Calculated properties

formula  space group  system  lab value  method  volume [Å³/atom]
Ga6NP3As2  Pm  -  -  r2SCAN meta-GGA  19.3
Mg₂SrAs₂O₈  P3̄, #147  -  -  AM05  16.0
Al₂NbMo₃N₂  P3m1, #156  -  -  r2SCAN meta-GGA  13.1
Al₄Ba  I4/mmm, #139  -0.75% biaxial strain in the (001) plane  -  PET-OMAD-S (machine-learned potential)  22.7
InCu₂Y₂  P4/mbm, #127  +2.4% uniaxial strain along [110]  -  SG4  20.7
LiNa₂SbTe₄  I4̄, #82  -  -  DFT (PBEsol)  32.7
GaZn₂Sc  Cmcm, #63  -  -  r2SCAN meta-GGA  16.5
CoNi8CuSn2  P3m1  -  -  r2SCAN meta-GGA  12.1
L12 Co₃Ta  Pm3̄m, #221  -  volume 12.36 Å³/atom (diffraction)  rSCAN  11.7
Ni₂PdPt₂Mn₅  P4/mmm, #123  -  -  MACE-MPA-0 (machine-learned potential)  14.1
Ta₂CaBaO₆  P4/mmm, #123  -  -  r2SCAN meta-GGA  13.3
NaCsBr₂  P4/nmm, #129  +1.5% biaxial strain in the (001) plane  -  HSE06 hybrid DFT  40.5
half-Heusler MnNiSb  -  +2.25% biaxial strain in the (001) plane  unstrained MnNiSb (F-43m): volume 17.16 Å³/atom (diffraction)  DFT (PBEsol)  16.8
Gd₂SbO₂  I4/mmm, #139  -  -  MACE-MPA-0 (machine-learned potential)  20.4
InNiZrLi  P4₂22, #93  -  -  r2SCAN meta-GGA  16.7
ReAgO₄  I4₁cd, #110  -  ReAgO4 (I41/a): volume 14.18 Å³/atom (297 K, diffraction)  r2SCAN meta-GGA  16.7
87R-SiC  -  +1.2% biaxial strain in the (11-20) plane  unstrained SiC (R3m): volume 10.35 Å³/atom (diffraction)  DFT (PBEsol)  10.5
Cu2ZnGaTe4  I-4  +0.5% uniaxial strain along [100]  -  SevenNet-l3i5 (machine-learned potential)  28.0
CO₂  P4₂/mnm, #136  at 1 GPa  CO2 (Pa-3) at ambient pressure: volume 14.82 Å³/atom (150 K, diffraction)  r2SCAN+D4  12.6
SnNiPd₂  P4/mmm, #123  -  -  DFT (PBEsol)  14.7
InBN₂  R3m, #160  -  -  SCAN  10.5
BiMgRbCl₆  P312, #149  at 3 GPa  -  DFT-LDA  25.8
LiTaO3  R-3c  -  LiTaO3 (R3c): volume 10.57 Å³/atom (293 K, diffraction)  HSE06 hybrid DFT  10.6
Bi₃ScSb₂Se₉  P3m1, #156  -  -  MACE-MPA-0+D3(BJ) (machine-learned potential)  26.8